Calculated properties

r2SCAN gives AgPb2Br5 (C2/c) (at 0.5 GPa) an average volume per atom of 29.3 A^3/atom. In experiments on AgPb2Br5 (C2/c) at ambient pressure, the volume is 29.22 Å³/atom (diffraction).

rMS-RPBEl gives AgCuAl2O4 (P-6m2, No. 187) an average volume per atom of 10.7 A^3/atom.

LDA predicts that Li2BaSiO4 (I-42m, No. 121) has a calculated energy gap of 4.59 eV.

HSE06 predicts that K3ScCl6 (R-3, No. 148) has an average volume per atom of 31.2 A^3/atom.

BLYP gives ordered Mg0.8Zn0.2Se (R3m, No. 160) (P = 6 GPa) an average volume per atom of 24.4 A^3/atom.

PBEsol predicts that Be2SnZn2Se5 (Imm2) has an average volume per atom of 21.6 A^3/atom.

r²SCAN50 predicts that ZnTiF6 (Fm-3m, No. 225) ((001)-plane biaxial strain: +3%) has a calculated energy gap of 10.89 eV.

LDA gives MnPSe (Pmn21) (remark: doubtful: the gap is so narrow that the bands may be inverted) a conduction-band effective mass of 0.65 m_e.

LDA gives ordered Mg0.5Cd0.5Cu (Fm-3m, No. 225) (constrained to the MgCu2In lattice) a DOS within ~0.2 eV of EF of 0.263 states/eV per atom and an average electron speed at the Fermi level of 12.66 10⁵ m/s.

GAM predicts that Ba2AlO3Br (P4/nmm, No. 129) (remark: doubtful: it includes the strain energy of another functional's geometry) has a formation energy of -2.24 eV atom⁻¹.

mBEEF gives Cu2AsTe (P-6m2, No. 187) (constrained to the Pd2AsTe lattice) a DOS within ~0.2 eV of EF of 0.526 states/eV per atom and an average electron speed at the Fermi level of 7.200 10⁵ m/s.

PBEsol predicts that HfSn3O8 (Pmmm, No. 47) has a modulus of rigidity (Hill average) of 92.31 GPa, an E_VRH of 239.9 GPa, a ν (Hill average) of 0.300, an aggregate compressional wave velocity VP of 6.568 km s⁻¹ and a transverse sound velocity vt of the polycrystalline aggregate of 3.514 km s⁻¹.

r²SCAN+D3(BJ) gives CdBeSSe (P3m1, No. 156) a harmonic mean of the directional hole effective masses of 0.543 m_e.

HISS gives Ca2VO3 (Immm) (-1.6% uniaxial strain along [010]) a calculated energy gap of 4.55 eV.

N12 gives PdSnSb (F-43m, No. 216) a lowest Γ-point phonon frequency excluding acoustic modes (imaginary reported as negative) of 117.2 1/cm.

r2SCAN gives GaAl2N3 (I4/mmm, No. 139) (under biaxial strain of +1.6% in the (001) plane, other dimensions fixed) a nearest-neighbor distance averaged over all atoms of 2.030 Å, a shortest center-to-vertex distance in the Ga coordination polyhedron of 2.084 Å and a d_max from Ga to its first coordination shell of 2.088 Å.

PBEsol+SOC gives MgHfPtZn (F-43m) (at 5 GPa) (remark: without LO-TO splitting) a top zone-centre optical mode of 289 1/cm.

HSEsol gives VWRh6 (P4/mmm) an average volume per atom of 13.3 A^3/atom.

DD-RSH-CAM gives Sr2AgAuO4 (C2/m, No. 12) ((100)-plane biaxial strain: -0.5%) a calculated direct band gap of 2.290 eV.

HSE06+D3(BJ) gives I2Br (P1, No. 1) an average volume per atom of 39.4 A^3/atom.

SCAN predicts that Ti5AlC2 (P-6m2) has a calculated energy gap of 0.00 eV.

rev-vdW-DF2 predicts that Hf2Nb2CN3 (Pmmm, No. 47) has a DOS within ~0.2 eV of EF of 0.379 states/eV per atom.

HSE06 gives M-type LuTaO4 ((001)-plane biaxial strain: -1.6%) a calculated direct band gap of 5.766 eV.

evGW0@r²SCAN gives WMoS4 (R3m) a calculated energy gap of 1.58 eV. As measured, Mo0.5W0.5S2 (R3m) has an optical gap of 1.87 eV (nanostructure, 1 layer, 295 K, reflectance contrast).